First-principles data

As measured, LuPO4 (I41/amd) has a highest zone-centre phonon of 1069 cm⁻¹ (single crystal, polarized micro-Raman at room temperature). Within DFT (r2SCAN), xenotime-type lutetium(III) phosphate (remark: without LO-TO splitting) is found to have an ω_max(Γ) of 1067 1/cm. Within DFT (r2SCAN), HfCuGe (I4/mmm) is found to have a √⟨u²⟩ per Cartesian component for Hf at 0 K of 0.029 Å, a √⟨u²⟩ per Cartesian component for Cu at 0 K of 0.044 Å and a √⟨u²⟩ per Cartesian component for Ge at 0 K of 0.036 Å. Cu2HgSiSe4 (Pmn21) was studied in DFT (r2SCAN), where its mean phonon frequency ⟨ω⟩ for Cu atoms equals 116 1/cm, its mean phonon frequency ⟨ω⟩ for Hg atoms equals 57 1/cm, its mean phonon frequency ⟨ω⟩ for Si atoms equals 346 1/cm and its mean phonon frequency ⟨ω⟩ for Se atoms equals 157 1/cm. In experiments on PrGaO3 (Pnma), the static permittivity is 24 (orthorhombic, at 1 MHz). PrGaO3 (Pnma) was studied in DFT (r2SCAN), where its static dielectric constant equals 21. Within r²SCAN+U, BaMn2O4 (P21/m) (at 600 K) is found to have a frequency at which the normalised accumulated lattice thermal conductivity for 100 nm crystallites reaches 50% of 175 1/cm and a frequency at which the normalised accumulated lattice thermal conductivity for 100 nm crystallites reaches 90% of 436 1/cm. NaSr4Sb3O12 (P21/c) was studied in DFT (r2SCAN), where its square root of the a-axis mean-square displacement of Sb at 298 K equals 0.057 Å, its root-mean-square displacement of antimony atoms along b at 298 K equals 0.056 Å, its r.m.s. amplitude of thermal vibration of Sb along the c-axis at T = 298 K equals 0.057 Å, its square root of the a-axis mean-square displacement of O at 298 K equals 0.092 Å, its root-mean-square displacement of oxygen atoms along b at 298 K equals 0.091 Å and its r.m.s. amplitude of thermal vibration of O along the c-axis at T = 298 K equals 0.089 Å. Within DFT (r2SCAN), BiZrSi2O8 (I-4m2) (remark: has imaginary modes) is found to have a largest imaginary phonon frequency of -223 1/cm. Holes in Ba3MoO6 (R-3) was studied in HSE06+SOC (remark: The holes are so heavy that they may hop rather than move in bands, which the calculation assumes), where its Seebeck coefficient at 300 K and a carrier concentration of 1e+18 cm⁻³ equals 770 uV/K, its Seebeck coefficient at 300 K and a carrier concentration of 1e+19 cm⁻³ equals 571 uV/K, its Seebeck coefficient at 300 K and a carrier concentration of 1e+20 cm⁻³ equals 373 uV/K and its Seebeck coefficient at 300 K and a carrier concentration of 1e+21 cm⁻³ equals 177 uV/K.